Simulation summary

SCAN+rVV10 run on ZrSiS (space group P4/nmm, no. 129) finished: mean atomic volume = 17.0 Å3/atom [experiment: volume = 16.86 Å³/atom (diffraction)]
r2SCAN+rVV10 run on ZrSn2S5Se (space group P3m1, no. 156) finished: mean atomic volume = 23.5 Å3/atom
r2SCAN meta-GGA run on NiSi2 (space group Fm-3m) finished: mean atomic volume = 13.0 Å3/atom [experiment: volume = 13.17 Å³/atom (diffraction)]
HSE06 hybrid DFT run on δ′-Ti2N (space group I41/amd) finished: mean atomic volume = 12.4 Å3/atom [experiment: volume = 12.58 Å³/atom (diffraction)]
rigid-ion Morse (force field) run on MgZnSnO4 (space group Imma, no. 74) finished: mean atomic volume = 11.5 Å3/atom
r2SCAN meta-GGA run on RhAsSe (space group P2_13, no. 198), at 10 GPa finished: mean atomic volume = 16.7 Å3/atom
r2SCAN meta-GGA run on ZrTiSi2 (space group Pmc2_1, no. 26) finished: mean atomic volume = 16.3 Å3/atom
r2SCAN meta-GGA run on FeSi-type RuSi finished: mean atomic volume = 13.0 Å3/atom
SevenNet-l3i5 (machine-learned potential) run on SrCuFeB2 (space group I-4m2, no. 119) finished: mean atomic volume = 14.5 Å3/atom
DFT (PBEsol) run on Pb3Zn2S2Te3 (space group Cm, no. 8) finished: mean atomic volume = 29.6 Å3/atom
DFT (PBEsol) run on Na2ZnSiS2Se2 (space group Fmm2) finished: mean atomic volume = 23.9 Å3/atom
BEEF-vdW run on CsKAsH (space group P3m1, no. 156) finished: mean atomic volume = 36.9 Å3/atom
PET-MAD-S 1.6 (machine-learned potential) run on CdZnSSe (space group R3m, no. 160), -4.5% [0001] uniaxial strain finished: mean atomic volume = 23.6 Å3/atom
HSE06 hybrid DFT run on Rb4PbP2 (space group R-3m, no. 166) finished: mean atomic volume = 44.8 Å3/atom
r2SCAN meta-GGA run on Cu4ZnAl (space group C2/m, no. 12), under biaxial strain of +0.75% in the (100) plane (remark: doubtful: it relaxed to a cell whose proportions differ from the given one's by over 8%) finished: mean atomic volume = 12.3 Å3/atom
optPBE-vdW run on MgHgGe2As4 (space group I-4, no. 82) finished: mean atomic volume = 26.4 Å3/atom
CHGNet 0.3.0 (machine-learned potential) run on post-perovskite MgGeO3 (space group Cmcm, no. 63), under biaxial strain of -0.5% in the (100) plane finished: mean atomic volume = 9.4 Å3/atom [experiment: unstrained MgGeO3 (C2/c): volume = 10.88 Å³/atom (293 K, diffraction)]
HSE12 run on MgScZr (space group P3m1, no. 156) finished: mean atomic volume = 24.0 Å3/atom
SCAN run on NbRh (space group P4/mmm, no. 123), under biaxial strain of +1.6% in the (100) plane finished: mean atomic volume = 15.8 Å3/atom [experiment: unstrained NbRh (P4/mmm): volume = 15.38 Å³/atom (diffraction)]
DFT (PBEsol) run on SnPbAuCl7 (space group P1) finished: mean atomic volume = 27.3 Å3/atom
r2SCAN+D3(BJ) run on Ca2In2Se5 (space group P-3m1, no. 164) finished: mean atomic volume = 28.4 Å3/atom
DFT (PBEsol) run on Ce2CuO4 (space group Cmce, no. 64) finished: mean atomic volume = 13.0 Å3/atom
DFT-LDA run on InGa3P4 (space group P3m1, no. 156), under biaxial strain of -1.2% in the (10-10) plane finished: mean atomic volume = 20.8 Å3/atom
r2SCAN meta-GGA run on BaSrCaFeO5 (space group Imm2, no. 44) finished: mean atomic volume = 14.1 Å3/atom